Computed values

Formula	Space group	Case	Functional	Calculated min. direct gap [eV]	experiment
ClCsFH	Ima2, no. 46	-	HSE06@PBE	6.636	-
zincblende AlSb	-	-	PBEsol	1.448	smallest direct gap = 2.38 eV (sphalerite)
8H-SZn	-	-	HSE06	3.418	band gap = 3.83 eV (8H)
O₄SiSn	P2₁/c, no. 14	under uniaxial strain of -1% in the [100] direction	HSE06@PBE	4.038	-
AlB3N4	Pm	-1% uniaxial strain along [100]	PBEsol	3.515	-
O₂SnSr	P2₁/m, no. 11	+0.75% [001]/[010] shear strain	PBE	1.927	-
SnSeS	P1	-	optB88-vdW	0.893	-
HfO₄Sn	P4̄m2, no. 115	-	PBE0@PBE	4.372	-
Mg4I5Br3	-	sheet, +1.5% biaxial strain in its plane	HSE06@PBE	4.724	-
wurtzite AlN	-	-	GW (G0W0 from PBE)	5.651	band gap = 6.2 eV (wurtzite, 300 K, direct)
PdS	P4₂/mmc, no. 131	-	HSE06	1.136	PdS (P42/m): band gap = 1.6 eV
AlGaO₃	P2₁, no. 4	under uniaxial strain of +0.75% in the [100] direction	GLLB-SC	6.624	AlGaO3 (alloy, R-3c): band gap = 6.45 eV (film, XPS energy-loss onset)
S₈TiZr₃	Amm2, no. 38	1.5 GPa	HSE06	1.353	-
elpasolite AlF₆K₂Na	-	+2% biaxial (111) strain at constant perpendicular cell length	HSE03	8.809	-
BiO₄PS₄Ta₂	-	nanosheet	HSE06	3.422	-
Sb₂SeTe₂	R3m, no. 160	+1% axial strain along [11̄00] at fixed cross-section	r²SCAN+D3(BJ)	0.240	unstrained Sb2SeTe2 (R-3m): band gap = 0.34 eV (296 K, optical transmission)